{"formula": "ScGe₂SbSe₅", "sg": "P3m1", "xc": "HSEsol", "calculated VBM–CBM gap [eV]": 0.92}
{"formula": "zinc-blende scandium(III) nitride", "xc": "DFT (PBEsol)", "remark": "without LO-TO splitting", "highest-frequency Γ mode without LO–TO splitting [cm-1]": 502, "expt.": "ScN (Fm-3m): highest zone-centre phonon = 340.7 cm⁻¹ (film, spectroscopic ellipsometry)"}
{"formula": "BaFe7O9", "sg": "Pmm2", "xc": "r2SCAN meta-GGA", "maximum local spin moment [Bohr magnetons]": 3.930}
{"formula": "Be₄CdS₅", "sg": "I4̄m2", "xc": "DFT (PBEsol)", "min. optical phonon freq. at Γ (imag. as negative) [cm-1]": 63.82}